## ScCdInO4 (R3m), at 2.5 GPa
PBEsol results
remark: without LO-TO splitting
highest zone-center phonon frequency: 591 cm-1

## AuCu3-type ScPd3
r2SCAN+rVV10 results
volume: 15.6 Å³/atom
experimental value: volume 15.50 Å³/atom (diffraction)